Computed values

1. Sr3MgFe2O9 in P-3m1: PBEsol+U magnetic moment per atom 0.00 μB/atom
2. GaMnPd2 in Fm-3m, at a pressure of 10 GPa: optB86b-vdW magnetic moment per atom 1.01 μB/atom
3. Li2FeO4 in Cmcm: mBJ (remark: not the ground state) magnetic moment per atom 0.29 μB/atom
4. spinel Cr2CuTe4, noncoplanar tetrahedral spin state: HSE06 magnetic moment per atom 0.00 μB/atom [experiment: Cr2CuTe4 (normal spinel, Fd-3m): saturation moment per atom = 0.704 μB]
5. cuprous hexafluoroantimonate in R-3: vdW-DF-cx magnetic moment per atom 0.00 μB/atom
6. HfMnCoRh in F-43m, +0.5% uniaxial strain along [001]: rMS-RPBEl magnetic moment per atom 1.29 μB/atom
7. Gd2S2Te in P-3m1, at the lattice parameters of Ac2S2Te: r2SCAN magnetic moment per atom 2.80 μB/atom
8. FeBa3Sb2O6 in P-3m1: r2SCAN magnetic moment per atom 0.35 μB/atom
9. VKHFCl2 in Pmmm: optB88-vdW magnetic moment per atom 0.33 μB/atom
10. Co5Y2P2 in P4/mmm: r2SCAN magnetic moment per atom 0.15 μB/atom
11. Co2MnGe in Fm-3m, -2% equibiaxial strain in (111): rVV10 magnetic moment per atom 1.25 μB/atom [experiment: unstrained Co2MnGe (Fm-3m): saturation moment per atom = 1.232 μB]
12. IrLiF6 in R-3m: PBEsol magnetic moment per atom 0.25 μB/atom